crystal	symmetry	case	theory	volume [A^3/atom]	measured
TiGe3O8	C2/m	-	rigid-ion Morse (force field)	10	-
ZnSiO$_3$	Ibam	uniaxial strain ε = +0.75% along [100]	r²SCAN	14	unstrained ZnSiO3 (C2/c): volume 11.05 Å³/atom (diffraction)
Zn$_2$SeS	P3m1	P3m1-type order, 12% pairs of dissimilar atoms	Stillinger-Weber (force field)	21	-
AlBN$_2$	R3m	biaxial ε$_∥$ = -2%, (0001) plane	r²SCAN	8	-
TaNbO$_5$	I4mm	-	PET-MAD-S 1.6 (machine-learned potential)	19	-
B2 MgAu	-	-	EAM (force field)	19	volume 17.31 Å³/atom (diffraction)
ZrNbRu$_2$Si$_2$	Pm	under 6 GPa pressure	r²SCAN	15	-
TaNbAsP	Pmm2	biaxial ε$_∥$ = -1.5%, (001) plane	MACE-MPA-0 (machine-learned potential)	16	-